First-principles data

AgCNS (space group C2/c), at a pressure of 8 GPa
functional: DFT (r2SCAN)
calculated smallest direct gap: 2.600 eV

Sc$_3$Bi$_2$S (space group Immm)
functional: DFT (PBEsol)
bulk modulus: 74 GPa

BaAu$_2$P$_4$ (space group Fddd), under biaxial strain of +2% in the (010) plane
functional: DFT (PBEsol)
volume: 22.2 Å³/atom
measured: unstrained BaAu2P4 (Fddd): volume 22.54 Å³/atom (293 K, diffraction)

MoRuNiAl (space group F$\bar{4}$3m)
functional: PET-OMat-S (machine-learned potential)
formation energy: -0.21 eV/atom

FrLuO$_2$ (space group P6$_3$/mmc)
functional: TASK
electron effective mass: 0.39 m_e

Na2LiAs9 (space group C2/m)
functional: DFT (PBEsol)
remark: without LO-TO splitting
highest zone-center phonon: 418 cm-1

CoPtF$_6$ (space group R$\bar{3}$), under biaxial strain of -1.6% in the (10$\bar{1}$0) plane
functional: hybrid DFT (HSE06)
remark: without LO-TO splitting
highest zone-center phonon: 633 cm-1

BaMgTe$_2$ (space group Pnma)
functional: DFT (r2SCAN)
volume: 37.0 Å³/atom

Ta$_2$TiNi$_6$Al$_3$ (space group Immm)
functional: DFT (PBEsol)
density of states within about 0.4 eV of the Fermi level: 0.699 states/eV per atom
highest zone-centre vibration of the computed cell: 325.8 cm⁻¹
energy of mixing from TiNi2Al and TaNi2Al in the Fm-3m structure: 0.003 meV/atom

MgCd$_2$Te$_3$ (space group Cmc2$_1$), uniaxial strain ∥ [001]: -2.25%
functional: DFT (PBEsol)
energy relative to the unstrained cell: 2.636 meV/atom
uniaxial stress, positive in tension: -1.097 GPa

Rb$_2$HfCl$_4$Br$_2$ (space group I4/mmm)
functional: DFT (PBEsol)
formation energy: -1.96 eV/atom

Ca$_2$Mg$_2$Au$_4$AlGa (space group C222)
functional: hybrid DFT (HSE06)
volume: 21.5 Å³/atom